- Sr2MgBi2 [Cmc2_1, orthorhombic]: LDA calculated smallest direct gap 0.450 eV
- CdI2-type SiS2, shear strain of +4.5% between the [0001] and [11-20] directions: HSE06+D3 calculated smallest direct gap 2.867 eV, hole mass (harmonic mean over directions) 0.482 m_e, energy relative to the unstrained cell 0.687 meV/atom, shear stress 0.277 GPa
- Ga2Al3PAs4 [Imm2, orthorhombic], at the lattice parameters of In2Al3PAs4: evGW0@r2SCAN calculated smallest direct gap 1.815 eV
- In4AlP5 [I-4m2]: HSE06 calculated smallest direct gap 1.800 eV [experimental value: Al0.2In0.8P (P63mc): band gap 1.8 eV (nanostructure, 300 K, broad cathodoluminescence peak assigned to the shell)]
- Zr2N2O [I4/mmm, tetragonal], (100) biaxial strain, ε = +2%: HSE06 calculated smallest direct gap 2.999 eV
- Sr2Pb4O4BrCl3 [P1, triclinic], (001) biaxial strain, ε = -3%: evGW0@r2SCAN calculated smallest direct gap 3.433 eV
- Pb2MgSn2Se5 [R-3m, rhombohedral]: HSE06 calculated smallest direct gap 0.460 eV
- ZnBi2S4 [P-3m1, trigonal]: B1WC calculated smallest direct gap 1.456 eV
- wurtzite AlN [P6_3mc, hexagonal], shear strain of +4.5% between the [1-100] and [11-20] directions: HSE06 calculated smallest direct gap 5.602 eV, energy relative to the unstrained cell 8.728 meV/atom, shear stress 5.981 GPa [experimental value: unstrained AlN (wurtzite, P63mc): band gap 6.2 eV (300 K, direct)]
- Zr2Pd2InP [I-42d, tetragonal]: PBEsol calculated smallest direct gap 0.510 eV
- Cd3Mg3Se2Te4 [Cm, monoclinic]: optPBE-vdW calculated smallest direct gap 1.280 eV
- CsRbCa2Bi2 [P4mm, tetragonal]: DD-r2SCANH calculated smallest direct gap 2.049 eV
- Cs3NbSe2Te2 [Fmm2, orthorhombic]: PBEsol+D3(BJ) calculated smallest direct gap 1.590 eV
- Si3GeC6 [Cm, monoclinic], -1.2% [100] uniaxial strain: HSE06 calculated smallest direct gap 2.011 eV, median energy of the optical transitions 8.087 eV
- NaLiZnSe2 [P3m1, trigonal]: TPSSh calculated smallest direct gap 2.018 eV
- Zr3Pt2NiGe3 [P3m1, trigonal], at the lattice parameters of Ti3Pt2NiGe3: HSEsol+SOC calculated smallest direct gap 1.843 eV, hole mass (harmonic mean over directions) 0.529 m_e